Calculated properties

| Formula | Space group | Case | Method | Volume [Å^3/atom] | experimental value |
|---|---|---|---|---|---|
| cubic AgCuInPd | F-43m, No. 216 | - | r²SCAN | 16.0 | - |
| cubic BiRb3 | Fm-3m, No. 225 | +1.5% uniaxial strain along [111] | DFT-LDA | 41.5 | - |
| cubic O3SrTi | - | at 4 GPa | WC | 11.6 | O3SrTi (Pm-3m) at ambient pressure: volume 11.91 Å³/atom (diffraction) |
| AsRuO3 | R3m | +1.6% biaxial strain in the (0001) plane | r²SCAN | 13.4 | - |
| rhombohedral AlCu2InO4 | R-3m, No. 166 | +3% uniaxial strain along [0001] | GGA-PBEsol | 11.8 | - |
| lonsdaleite Ge | - | -2% biaxial strain in the (0001) plane | Tersoff (force field) | 21.9 | unstrained Ge (Fd-3m): volume 22.63 Å³/atom (298 K, diffraction) |
| rhombohedral Li2O11Ta4 | R-3c, No. 167 | - | GGA-PBEsol | 12.0 | - |
| rhombohedral C3SiSn | R3m, No. 160 | - | GGA-PBE | 12.0 | - |
| orthorhombic CGeSnTi | Pmm2, No. 25 | - | PET-OMat-S (machine-learned potential) | 19.8 | - |
| wurtzite AlN | P63mc | - | rSCAN | 10.4 | volume 10.43 Å³/atom (diffraction) |
| ScBN2 | R3m | - | vdW-DF-C09 | 9.9 | - |
| hexagonal MoReS4 | P-6m2, No. 187 | - | vdW-DF | 19.9 | - |
| hexagonal ClPRb4 | P-6m2, No. 187 | at 1 GPa | GGA-PBEsol | 32.6 | - |
| AgGaSSe | R3m | - | DFT-LDA | 19.6 | - |
| Ca2TiSnO6 | Pmm2 | - | GGA-PBE | 13.1 | - |
| monoclinic MoN5Ti4 | C2/m, No. 12 | -2% biaxial strain in the (001) plane | GGA-PBEsol | 9.2 | - |